{"formula": "Sr4OsN4", "sg": "No. 2", "xc": "DFT-r2SCAN", "E_f [eV per atom]": -0.59}
{"formula": "Cs3Sc8Th3S16", "sg": "No. 166", "xc": "DFT-PBEsol", "E_f [eV per atom]": -1.90}
{"formula": "Ni2Pt", "sg": "No. 15", "xc": "DFT-r2SCAN", "density [g/cm^3]": 14.04, "formation energy with respect to competing phases [meV atom⁻¹]": 16, "E_coh [eV per atom]": 5.08, "N(EF) [per eV per atom]": 1.14}
{"formula": "Ga4BN5", "sg": "No. 115", "xc": "DFT-HSE06", "calculated Eg [eV]": 3.32}
{"formula": "ScNbSi2O8", "sg": "No. 119", "xc": "DFT-r2SCAN", "bulk elastic modulus [GPa]": 231}
{"formula": "Mg2SnSe4", "sg": "Cmmm", "xc": "r2SCAN+rVV10", "density [g/cm^3]": 4.92, "formation energy with respect to competing phases [meV atom⁻¹]": 4, "E_coh [eV per atom]": 3.57}
{"formula": "Ga5SbAs4", "sg": "No. 4", "case": "(1 0 -1) facet", "xc": "r2SCAN+rVV10", "γ_surf [J m⁻²]": 0.72}
{"formula": "ScMg2", "sg": "P-3m1", "xc": "DFT-r2SCAN", "V/N [Å³/atom]": 23.7}
{"formula": "Ta4V12Ge3C12As3", "sg": "Pmm2", "xc": "DFT-r2SCAN", "E_f [eV per atom]": -0.51}
{"formula": "RbNa2Al4Ti6N13", "sg": "No. 164", "xc": "DFT-r2SCAN", "E_f [eV per atom]": -1.45}
{"formula": "HgGeTe", "sg": "No. 156", "case": "(11-20) facet", "xc": "r2SCAN+rVV10", "work function [eV]": 4.55}
{"formula": "WCo6Al", "sg": "Fm-3m", "case": "interstitial H", "xc": "DFT-r2SCAN", "binding energy of an extra hydrogen atom to the host lattice [eV]": 0.06, "ΔV_rel(H_i) [Å^3]": 0.7, "M_tot(host cell + one H atom) − M_tot(host cell) [Bohr magnetons]": 0.44, "decrease in total magnetic moment on adding one H atom [Bohr magnetons]": -0.44}
{"formula": "LiSr2Zn2GaN4", "sg": "No. 4", "xc": "DFT-r2SCAN", "modulus of elasticity in shear [GPa]": 81, "Young's modulus [GPa]": 194}
{"formula": "Dy3Ni6Si2", "sg": "Im-3m", "xc": "DFT-r2SCAN", "density [g/cm^3]": 9.04, "formation energy with respect to competing phases [meV atom⁻¹]": -13, "N(EF) [per eV per atom]": 0.26}
{"formula": "PbLaS", "sg": "No. 59", "case": "(0 1 2) facet", "xc": "r2SCAN+rVV10", "remark": "perhaps lowered by a distortion", "γ_surf [J m⁻²]": 0.83}
{"formula": "Ca7Cd4Sb4Te5", "sg": "No. 164", "xc": "r2SCAN+rVV10", "net magnetization [Bohr magnetons per atom]": 0.00}
{"formula": "La3Co4Si2B2I", "sg": "No. 119", "xc": "DFT-r2SCAN", "net magnetization [Bohr magnetons per atom]": 0.00}
{"formula": "WZnGa2", "sg": "I4/mmm", "xc": "r2SCAN+rVV10", "calculated Eg [eV]": 0.00}
{"formula": "CsAlAs2Se5", "sg": "P1", "xc": "DFT-r2SCAN", "net magnetization [Bohr magnetons per atom]": 0.00}
{"formula": "ErSi", "sg": "Cmcm", "xc": "DFT-r2SCAN", "E_f [eV per atom]": -0.90}
{"formula": "SrIn2As2", "sg": "No. 194", "xc": "DFT-r2SCAN", "modulus of elasticity in shear [GPa]": 33, "Young's modulus [GPa]": 81}
{"formula": "Ga4As3P", "sg": "No. 215", "xc": "DFT-HSE06", "calculated Eg [eV]": 1.66, "measured": "Ga4As3P (alloy, F-43m): band gap 1.72 eV (film, photoluminescence)"}
{"formula": "BeGa2O4", "sg": "No. 227", "case": "neutral oxygen vacancy, O-rich", "xc": "DFT-r2SCAN", "formation energy E_f [eV]": 5.20}
{"formula": "AlHfTaO6", "sg": "No. 102", "xc": "DFT-r2SCAN", "bulk elastic modulus [GPa]": 233}